* VO (vanadium monoxide) (space group P4/nmm, tetragonal): DFT (PBEsol) cell volume per atom 8.7 Å3/atom; vs expt.: VO (Fm-3m): volume 8.57 Å³/atom (diffraction)
* In₄NP₂As (space group I4̄2m, tetragonal): GFN1-xTB (tight binding) cell volume per atom 24.0 Å3/atom
* RuIrNi₃Al₅ (space group P4mm, tetragonal): PET-OMat-S (machine-learned potential) enthalpy of formation -0.73 eV/atom
* Li2MgNi3H9 (space group P-3m1), +1.5% biaxial strain in the (0001) plane: HSE06 hybrid DFT D(E) averaged from about 0.4 eV below to about 0.4 eV above EF 0.109 states/eV per atom
* RuPd₃Ni₂Si₃ (space group Amm2, orthorhombic): PET-OMat-S (machine-learned potential) enthalpy of formation -0.57 eV/atom
* In₅N₃As₂ (space group I4/mmm, tetragonal): OFR2 (remark: doubtful: it includes the strain energy of another functional's geometry) enthalpy of formation 0.28 eV/atom
* Bi₂SSe₂ (space group C2/m, monoclinic), at 0.5 gigapascals: r2SCAN+rVV10 cell volume per atom 28.5 Å3/atom
* Y₄Zn₃Ga (space group R3̄m, rhombohedral), at 1 gigapascals: DFT (PBEsol) cell volume per atom 21.6 Å3/atom
* FeNi (space group Pm-3m): EAM (force field) cell volume per atom 11.6 Å3/atom; vs expt.: FeNi (P4/mmm): volume 11.49 Å³/atom (diffraction)
* VIn4 (space group Im-3m): mBEEF calculated energy band gap 0.00 eV
* Fe₇Co₂Al₃ (space group Immm, orthorhombic), ordered, space group Immm, 33% unlike pairs: HSE06 hybrid DFT D(E) averaged from about 0.4 eV below to about 0.4 eV above EF 0.353 states/eV per atom, spin polarization near EF -33.48 %, maximum local spin moment 3.005 Bohr magnetons
* Ac₂SeTeH₂ (space group P3̄m1, trigonal): DFT (PBEsol) lowest zone-centre optic mode frequency (negative when imaginary) 71.81 1/cm, average ε∞ 8.022, n∞ (orientational average) 2.832, ne − no -0.003